Computed values

Task: estimate the hybrid DFT (HSE06) result for Cu₂Au₂Ag in C2/c, No. 15.
Answer: theoretical VBM–CBM gap 0.00 eV

Task: estimate the vdW-DF3-opt2 result for Ca₂AuP in Fm3̄m, No. 225.
Answer: ΔH_f -1.00 eV per atom

Task: estimate the hybrid DFT (HSE06) result for Ca₄PCl₅ in C2/m, No. 12 (-2% uniaxial strain along [100]).
Answer: theoretical VBM–CBM gap 2.85 eV

Task: estimate the DFT (PBEsol) result for orthorhombic MgGeN2 in Pna21.
Answer: ΔH_f -0.67 eV per atom

Q: What does DFT (PBEsol) give for MgZrAu₂Si₂ in P6̄m2, No. 187?
A: The mean atomic volume is 17.2 Å3/atom.

Task: estimate the SevenNet-l3i5 (machine-learned potential) result for SrCaCl₂Br₂ in P1̄, No. 2.
Answer: mean atomic volume 31.8 Å3/atom

Task: estimate the SCAN result for TiNbZn2 in P4/mmm (+2% uniaxial strain along [100]).
Answer: average DOS within approximately ±0.2 eV of the Fermi level 0.608 states/eV per atom and avg. Fermi velocity v_F 4.236 10⁵ m/s

Task: estimate the DFT (PBEsol) result for Mg₃Rh₃Ge in R3̄m, No. 166.
Answer: bulk elastic modulus 125 GPa

Task: estimate the HISS result for MgZnS₂ in Pna2₁, No. 33.
Answer: theoretical VBM–CBM gap 4.58 eV

Q: What does DFT (PBEsol) give for SnSi4C in Imm2 (at 8 GPa)?
A: The mean atomic volume is 17.1 Å3/atom.

Q: What does vdW-DF2 give for Ru₃CN₂ in Amm2, No. 38?
A: The ΔH_f is 0.63 eV per atom.

Task: estimate the rVV10 result for ZrTi₂S₃H₃Br₃ in Cm, No. 8.
Answer: bulk elastic modulus 48 GPa

Task: estimate the optB88-vdW result for TiS2 in P63mc.
Answer: mean atomic volume 19.5 Å3/atom
Experiment gives TiS2 (C2/m) a volume of 39.12 Å³/atom (diffraction).

Q: What does hybrid DFT (HSE06) give for inverse Heusler Fe₂CoSi in F4̄3m, No. 216 (+1.5% biaxial strain in the (001) plane) (remark: doubtful: the run may have ended in a false, metastable or unconverged electronic or spin state)?
A: The average DOS within approximately ±0.2 eV of the Fermi level is 0.505 states/eV per atom, the spin polarization ratio near the Fermi energy is -51.35 %, the maximum local spin moment is 3.053 μB, the strain-induced change in total energy is -8.935 meV atom⁻¹ and the average in-plane stress (tensile positive) is 0.581 GPa.

Q: What does PET-OMat-S (machine-learned potential) give for wurtzite GaAs in P63mc?
A: The mean atomic volume is 23.8 Å3/atom.
In the lab, GaAs (F-43m) shows a volume of 22.59 Å³/atom (diffraction).

Task: estimate the GW (G0W0@PBEsol) result for ScIn₂AlN₄ in R3m, No. 160.
Answer: theoretical direct gap E_g,dir 2.501 eV

Task: estimate the DFT (PBEsol) result for MgCdZn₂S₄ in Cm, No. 8 (+0.8% biaxial strain in the (001) plane).
Answer: theoretical direct gap E_g,dir 1.868 eV

Task: estimate the DFT (r2SCAN) result for LaC₈ in P6/mmm, No. 191.
Answer: average DOS within approximately ±0.2 eV of the Fermi level 0.178 states/eV per atom

Task: estimate the PBEsol on HSE06 bands + SOC result for CsNbS₂ in P6̄m2, No. 187.
Answer: μ_n (directional avg., T = 300 K) 25.70 cm²/(V s), basal-plane electron mobility at room temperature 37.22 cm²/(V s), electron mobility along the c axis at room temperature 2.665 cm²/(V s), hole mobility μ_h at room temperature (averaged over directions) 212.9 cm²/(V s), in-plane (ab) hole mobility at room temperature 256.0 cm²/(V s) and hole mobility parallel to c at room temperature 126.7 cm²/(V s)

Q: What does CAM-B3LYP give for InVO4 in I41/a (remark: without LO-TO splitting)?
A: The highest optical phonon frequency at Γ is 882 cm⁻¹.
Experimentally, InVO4 (Cmcm) has a highest zone-centre phonon of 918 cm⁻¹ (Raman).

Task: estimate the DFT (r2SCAN) result for In2Ga2AlP5 in Imm2.
Answer: density 4.092 g cm⁻³, nearest-neighbor distance averaged over all atoms 2.401 Å, unit cell dimension a 3.978 Å, b lattice parameter 19.91 Å, unit-cell parameter c 5.644 Å and mean distance between the phosphorus site and the 4 closest atoms 2.442 Å

Q: What does HSE06+D3(BJ) give for PdNb2S4TeSe in Cm?
A: The average DOS within approximately ±0.4 eV of the Fermi level is 0.123 states/eV per atom and the ΔH_mix relative to PdNb₂S₄Se₂ (C2/m) and PdNb₂S₄Te₂ (C2/m) is -0.159 meV atom⁻¹.

Task: estimate the DFT (r2SCAN) result for B3As2Sb in P-4m2.
Answer: mean atomic volume 15.1 Å3/atom

Q: What does DFT (PBEsol) give for LiScTe2 in R-3m?
A: The ΔH_f is -1.19 eV per atom.

Q: What does DFT (r2SCAN) give for hexagonal gallium monophosphide (+0.5% biaxial strain in the (11-20) plane)?
A: The ε_s is 11.2.
Experimentally, unstrained GaP (zinc blende, F-43m) has a static permittivity of 11.11 (300 K).

Q: What does MACE-MPA-0 (machine-learned potential) give for AgH₃N₃C₃O₃Cl in R3m, No. 160?
A: The mean atomic volume is 13.8 Å3/atom.

Task: estimate the HSEsol result for LiH₂N in P4̄2₁m, No. 113.
Answer: theoretical VBM–CBM gap 5.08 eV

Q: What does hybrid DFT (HSE06) give for K₄Cu₄SeS₃ in Imm2, No. 44 (+1.2% biaxial strain in the (010) plane)?
A: The theoretical VBM–CBM gap is 1.46 eV.

Q: What does LAK give for Rb₂KInBr₄ in P2/m, No. 10?
A: The theoretical VBM–CBM gap is 3.52 eV.

Task: estimate the AK13 result for InAsO4 in I41/a (remark: doubtful).
Answer: hole effective mass (harmonic mean over directions) 3.326 m0

Task: estimate the PET-OMat-S (machine-learned potential) result for GaAl₂As₃ in Pmn2₁, No. 31.
Answer: ΔH_f -0.43 eV per atom

Task: estimate the hybrid DFT (HSE06) result for MgZn₂S₂Se in I4̄m2, No. 119 (+0.75% shear strain between [110] and [001]).
Answer: theoretical VBM–CBM gap 3.16 eV